Computed values

At the LAK level, Ca3SO6 (R-3) (remark: doubtful) shows a hole effective mass m<sub>h</sub>* harmonically averaged over directions of 2.484 m₀.
At the LDA level, Nb5Te4 (I4/m) (+1% uniaxial strain along [001]) shows a D(E) averaged from about 0.2 eV below to about 0.2 eV above E<sub>F</sub> of 0.647 states/eV per atom.
In the lab, UNi2In (Fm-3m) shows a band gap of 0 eV (MnCu2Al type, a metal, no gap). At the r2SCAN level, UNi2In (Fm-3m) shows a calculated energy gap of 0.0 eV.
In experiments on Ba2ScTaO6 (Fm-3m), the band gap is 4.66 eV (powder, diffuse reflectance). At the HSE06 level, Ba2ScTaO6 (P4/mmm) shows a calculated energy gap of 2.4 eV.
According to r2SCAN, MgHg4S2Se3 (R3m) has a lattice parameter a of 4.267 Å, a c lattice constant of 52.32 Å, a mass per unit volume of 6.810 g/cm³, an average nearest-neighbour interatomic distance of 2.591 Å, a distance from sulfur to the closest atom in its first coordination shell of 2.535 Å and a largest S–ligand distance in the first coordination shell of 2.589 Å.
According to LDA, orthorhombic Cs<sub>3</sub>RbOI<sub>2</sub> (Immm) (-1% biaxial strain in the (001) plane) has an E<sub>strained</sub> − E<sub>unstrained</sub> of 1.044 meV atom⁻¹ and an avg. in-plane stress (+ = tension) of -0.388 GPa.
At the SevenNet-l3i5 (machine-learned potential) level, trigonal ScInAlN<sub>3</sub> (P3m1) (+2.4% uniaxial strain along [0001], other dimensions held) shows an E<sub>strained</sub> − E<sub>unstrained</sub> of 4.890 meV atom⁻¹ and a uniaxial stress (tension positive) of 4.736 GPa.
At the SG4 level, orthorhombic MgGa<sub>2</sub>SiAs<sub>4</sub> (Fmm2) shows a volume per atom of 23 A^3/atom.
According to PBEsol, rhombohedral NiCo<sub>2</sub>HfO<sub>6</sub> (R3) (+2.4% biaxial strain in the (0001) plane) has an electron band mass of 2.45 m₀.
According to PET-OMAD-S (machine-learned potential), SrTl2MoWO8 (R3m) (remark: without LO-TO splitting) has a highest phonon wavenumber at q = 0 (without LO–TO splitting) of 933 cm^-1.
According to HSE06, Y2Cu2In (P4/mbm) (+2.4% uniaxial strain along [110], other dimensions held) has a calculated energy gap of 0.0 eV.
According to GW (G0W0 from HSE06), trigonal Al<sub>3</sub>B<sub>3</sub>N<sub>3</sub>SbP<sub>2</sub> (P31m) (+0.75% biaxial strain in the (0001) plane) has an onset of the high-absorption region (α ≥ 10/μm) of 3.681 eV, a reflectance R at λ = 589 nm of 22.68 %, an index of refraction n for 589 nm light of 2.818, an imaginary part of the refractive index at 589 nm of 0.032, an index of refraction n for 193 nm light of 2.629 and an imaginary part of the refractive index at 193 nm of 1.744.
According to LDA, triclinic C<sub>14</sub>H<sub>10</sub>N<sub>4</sub>O<sub>4</sub> (P-1) (-0.8% uniaxial strain along [100]) has a calculated energy gap of 2.4 eV.
At the PBEsol level, cubic HfCu<sub>4</sub>Cd (F-43m) shows a D(E) averaged from about 0.2 eV below to about 0.2 eV above E<sub>F</sub> of 0.157 states/eV per atom, a Hill shear modulus of 74.91 GPa, an isotropic Young's modulus in the Voigt–Reuss–Hill (VRH) scheme of 193.0 GPa, a second-order elastic constant C<sub>11</sub> of 233.8 GPa, a second-order elastic constant C<sub>12</sub> of 111.0 GPa and a second-order elastic constant C<sub>44</sub> of 85.56 GPa.
At the OFR2 level, cubic Al<sub>3</sub>S<sub>4</sub> (P-43m) shows a D(E) averaged from about 0.2 eV below to about 0.2 eV above E<sub>F</sub> of 0.330 states/eV per atom and an energy relative to the C2/m phase of 45.10 meV atom⁻¹.
According to SCAN, tetragonal Na<sub>2</sub>CuCl<sub>3</sub> (I4/mmm) has a volume per atom of 20 A^3/atom.